We ran DFT (PBE) on Rb2PdBr4 (P4/mmm) (on the lattice of K2PdBr4) and found that its theoretical band-gap energy is 1.14 eV.
We ran r2SCAN meta-GGA on Na4SnO3 (Cc) (-2.4% biaxial strain in the (100) plane, other dimensions held) and found that its theoretical band-gap energy is 2.14 eV.
We ran HSE06 hybrid DFT on a two-dimensional (2D) nanosheet of InSb₃Te₆ and found that its theoretical band-gap energy is 0.61 eV.
We ran HSEsol on CsLiCrO₄ (F4̄3m, no. 216) ((111) plane strained biaxially by +3%) and found that its theoretical band-gap energy is 4.11 eV.
We ran GW (G₀W₀@PBEsol) on HfO₂ (P4₂/nmc, no. 137) and found that its theoretical band-gap energy is 6.24 eV. Experiment gives HfO2 (phase not stated) a band gap of 6.0 eV (gate dielectric).
When ZrTiO4 (Cmmm) (+1.5% uniaxial strain along [001]) is calculated with HSE06 hybrid DFT, the theoretical band-gap energy is 3.58 eV. In experiments on unstrained ZrTiO4 (alloy, Pbcn), the band gap is 3.65 eV (diffuse reflectance at room temperature).
When BiVO4 (P4/nbm) (-2% biaxial strain in the (001) plane) is calculated with HSE06 hybrid DFT, the theoretical band-gap energy is 2.27 eV.
We ran LAK on ordered Hf₀.₅Ti₀.₅N (P3̄m1, no. 164) and found that its theoretical band-gap energy is 0.00 eV.
We ran RPBE on a two-dimensional (2D) nanosheet of Bi₂Te₃ and found that its theoretical band-gap energy is 1.00 eV.
We ran r2SCAN meta-GGA on Ga3AlB2N6 (Cm) (at 10 GPa) and found that its theoretical band-gap energy is 3.40 eV.
We ran DFT-LDA on Ga4TeSe2S (P3m1) and found that its theoretical band-gap energy is 0.54 eV.
We ran r2SCAN+D3(BJ) on a two-dimensional (2D) nanosheet of CuO (keeping the SnO lattice) and found that its theoretical band-gap energy is 0.00 eV.
We ran r2SCAN meta-GGA on CaZn₃O₄ (R3m, no. 160) and found that its theoretical band-gap energy is 1.47 eV.
We ran GW (G₀W₀@PBE) on ordered MoS₀.₅SeTe₀.₅ (Pm, no. 6) (-1% uniaxial strain parallel to [010]) and found that its theoretical band-gap energy is 1.00 eV.
When Na₂ReMoO₆ (R3̄, no. 148) (strained +3.6% in shear between [11̄00] and [0001]) is calculated with vdW-DF-cx, the theoretical band-gap energy is 0.00 eV.
When ordered Mg₀.₅Zn₀.₅O (Cm, no. 8) (+2% strain along [100], no Poisson relaxation) is calculated with DFT (PBE), the theoretical band-gap energy is 1.84 eV. As measured, Mg0.5Zn0.5O (alloy, P63mc) has a band gap of 4.5 eV (film).